DFT results

compound, symmetry, system, theory, remark, result, lab value
hexagonal La₂O₃, -, -, PW91, -, energy of formation -3.45 eV per atom, "formation enthalpy -1793 kJ/mol (298 K, combustion calorimetry)"
As₂Se₃, #14, -, SevenNet-0+D3(BJ) (machine-learned potential), -, energy of formation -0.13 eV per atom, "formation enthalpy -85.9 kJ/mol (at 298 K, by fluorine combustion calorimetry)"
CNNbTa, #187, "biaxial ε∥ = -1%, (0001) plane", PET-MAD-S 1.6 (machine-learned potential), -, volume 11.1 Å³ per atom, -
Cu₅In₃O₄, #12, -, GGA-PBEsol, -, volume 16.2 Å³ per atom, -
Ca₂MnO₈Ti₂, #12, -, PET-OMat-S (machine-learned potential), -, volume 12.4 Å³ per atom, -
Ga₂Lu₃Mn₃Si, #174, -, GGA-PBEsol, -, net moment 0.84 μB per atom, -
ordered Si₀.₅Ge₀.₅, #12, "biaxial ε∥ = +1.5%, (100) plane", GGA-PBE, doubtful, mean electron mass 0.11 electron masses, -
Cu6CSe, P-6m2, -, PET-MAD-S 1.6 (machine-learned potential), -, lowest optical phonon at the zone centre (negative if imaginary) -292.3 cm⁻¹, -
FeNi₄Ru₃, #166, -, RPBE, -, net moment 0.60 μB per atom, -
Au₃CuSn₂, #71, -, r²SCAN, -, density of states within about 0.2 eV of the Fermi level 0.313 states/eV per atom, -
MgSnO2, Imma, -, HSE06@PBE, -, calculated smallest direct gap 2.611 eV, -
BSbO4, I41/amd, -, GGA-PBEsol, -, density 5.994 g/cm³; mean distance to the nearest neighbour 1.579 Å; lattice constant a 6.262 Å; lattice constant c 5.555 Å; mean distance from the Sb site to its 8 nearest neighbours 2.084 Å, -
simple cubic Sb, -, -, GGA-PBEsol, -, volume 29.3 Å³ per atom, volume 31.55 Å³/atom (diffraction)
GeIn₂Na₂S₆, #9, +1.6% uniaxial strain parallel to [001], GLLB-SC, -, calculated smallest direct gap 4.041 eV, "unstrained GeIn2Na2S6 (Cc): band gap 3.17 eV (powder, 298 K, UV-vis diffuse reflectance)"
ordered Sc₀.₅In₀.₅N, #166, -, GGA-PBE, -, static permittivity 47.5, -
O₅SbTa, #6, -, GGA-PBE, -, lowest optical phonon at the zone centre (negative if imaginary) 58.33 cm⁻¹; mean electronic relative permittivity 4.740; long-wavelength refractive index (mean over directions) 2.177, -